First-principles data

crystal; symmetry; system; expt.; theory; remark; result
orthorhombic FeNb8; Fmmm; under 8 GPa; -; r²SCAN; -; "lattice constant a 4.502 Å; lattice constant b 9.659 Å; lattice constant c 13.59 Å; density 8.984 g/cm³; mean distance to the nearest neighbour 2.710 Å; shortest distance from Fe to its first shell of neighbours 2.714 Å"
In4Ga3AlAs8; P-4m2; +3% uniaxial strain along [110]; -; HSE; -; "lattice constant a 4.201 Å; lattice constant c 23.43 Å; density 5.203 g/cm³; mean distance to the nearest neighbour 2.530 Å; shortest distance from In to its first shell of neighbours 2.627 Å; longest distance from In to its first shell of neighbours 2.629 Å"
monoclinic Gd3SbO3; C2/m; under 5 GPa; Gd3SbO3 (C2/m): a = 13.272, b = 3.897, c = 11.878 Å (293 K, X-ray diffraction, on the paper's own axes); GGA-PBEsol; not the ground state; "lattice constant a 12.93 Å; lattice constant b 3.842 Å; lattice constant c 11.53 Å; density 8.493 g/cm³; mean distance to the nearest neighbour 2.336 Å; shortest distance from Gd to its first shell of neighbours 2.184 Å"
CoPd4In3; P2/m; -0.8% biaxial strain in the (001) plane; -; GGA-PBEsol; -; "lattice constant a 5.532 Å; lattice constant b 4.150 Å; lattice constant c 5.536 Å; density 10.86 g/cm³; mean distance to the nearest neighbour 2.709 Å; shortest distance from Co to its first shell of neighbours 2.700 Å"
Al5P2AsSb2; R3m; -; -; r²SCAN; -; "lattice constant a 4.095 Å; lattice constant c 100.7 Å; density 3.510 g/cm³; mean distance to the nearest neighbour 2.464 Å"
tetragonal Fe4N3; I4/mmm; in the ferromagnetic phase; -; GGA-PBEsol; -; "lattice constant a 3.927 Å; lattice constant c 7.731 Å; density 7.393 g/cm³; mean distance to the nearest neighbour 1.946 Å"
tetragonal NbTlBa2O6; I4/m; -; -; HSE; -; "lattice constant a 5.917 Å; lattice constant c 8.441 Å; density 7.507 g/cm³; mean distance to the nearest neighbour 2.169 Å"
trigonal Al5Ni4Co; P3m1; (0001)-plane biaxial strain: -2.4%; -; GGA-PBEsol; -; "lattice constant a 2.646 Å; lattice constant c 19.91 Å; density 5.893 g/cm³; mean distance to the nearest neighbour 2.420 Å; shortest distance from Al to its first shell of neighbours 2.403 Å; longest distance from Al to its first shell of neighbours 2.814 Å"